As1 Ga4 N3 (#25), +0.75% shear strain between [010] and [100] / DFT-LDA / D(E) averaged from about 0.2 eV below to about 0.2 eV above E<sub>F</sub>: 0.088 states/eV per atom
N8 Si3 Zr3 (#146) / PET-OMAD-S (machine-learned potential) / lowest optical phonon frequency at Γ (imaginary shown as negative): 85.08 cm-1
MgNa2SnSe4 (C2/m) / DFT (PBE) / E<sub>form</sub>: -0.90 eV per atom
FeSbSe4, sheet / DFT (PBE) (remark: not the ground state) / average nearest-neighbor distance ⟨d<sub>NN</sub>⟩: 2.502 Å / distance between the outermost atomic planes: 3.302 Å / cell parameter a: 3.568 Å / cell length b: 6.474 Å / mean distance between the antimony site and the 6 closest atoms: 2.817 Å
CdSeMoO6, sheet, -3% biaxial strain in its plane / rSCAN / EA: 5.18 eV
F2 Hg1 (#136) / PET-OMat-S+D3(BJ) (machine-learned potential) (remark: without LO-TO splitting) / highest Γ-point phonon frequency: 450 cm-1
Te (#221), +0.75% biaxial strain in the (110) plane / DFT (PBEsol) / volume per atom: 31.5 Å3/atom; vs measured: unstrained Te (P3121): volume 33.99 Å³/atom (diffraction)
Ag1 Na2 O2 Tl1 (#107) / DFT (PBEsol) / lowest optical phonon frequency at Γ (imaginary shown as negative): 39.98 cm-1
La2 O2 Se1 (#164), -0.5% biaxial strain in the (10-10) plane / PET-OMAD-S (machine-learned potential) / strain energy: 0.494 meV per atom / avg. in-plane stress (+ = tension): -0.738 GPa
Br5 Cs2 I1 Pb1 Sn1 (#47) / MACE-MPA-0 (machine-learned potential) / E<sub>form</sub>: -1.36 eV per atom
tetragonal BaTiO<sub>3</sub> / PET-OMat-S (machine-learned potential) / lowest optical phonon frequency at Γ (imaginary shown as negative): -140.1 cm-1
wurtzite SiGe, +2.4% uniaxial strain along [11-20] / revPBE / volume per atom: 22.8 Å3/atom